Task: estimate the DFT (r2SCAN) result for CaPdAg4 in F-43m (-0.5% biaxial strain in the (111) plane).
Answer: lowest optical phonon at the zone centre (negative if imaginary) 34.09 cm⁻¹

Task: estimate the PET-OMat-S (machine-learned potential) result for In3AlN2As2 in Cm.
Answer: formation energy -0.1 eV/atom

Task: estimate the SevenNet-0 (machine-learned potential) result for YSc2InN4 in Pmm2 (+1% biaxial strain in the (010) plane).
Answer: volume 13 Å³/atom

Task: estimate the DFT (LDA) result for orthorhombic La3P2Te in Immm.
Answer: density of states within about 0.4 eV of the Fermi level 0.310 states/eV per atom

Task: estimate the HSEsol+SOC result for monoclinic NaAgO2 in C2/c.
Answer: theoretical smallest direct gap 3.419 eV and hole mass (harmonic mean over directions) 2.513 m_e

Q: What does hybrid DFT (HSE06) give for In2SnTe5 in P1 (remark: without LO-TO splitting)?
A: The highest zone-center phonon is 184 cm-1.

Task: estimate the DFT (r2SCAN) result for LuSi2NbO8 in I-4 (on the lattice of ScSi2NbO8).
Answer: theoretical smallest direct gap 3.242 eV

Q: What does DFT-PBEsol give for monoclinic Ti2Ge2O7 in C2/m (on the lattice of Ti2Si2O7)?
A: The lowest optical phonon at the zone centre (negative if imaginary) is -136.2 cm⁻¹.

Task: estimate the hybrid DFT (HSE06) result for AlB3N4 in P-43m (-3% uniaxial strain along [111]).
Answer: theoretical smallest direct gap 4.813 eV

Task: estimate the HSE12s result for orthorhombic Sc6AlN7 in Immm (+0.8% biaxial strain in the (001) plane).
Answer: volume 11 Å³/atom

Q: What does rMS-RPBEl give for monoclinic Mg2VO4 in C2/m?
A: The magnetic moment is 0.1 μB/atom.

Experiment gives BeO (wurtzite, P63mc) at ambient pressure a band gap of 10.6 eV.
Q: What does HSEsol give for beta-beryllia (at 2.5 GPa)?
A: The theoretical band gap is 9.1 eV.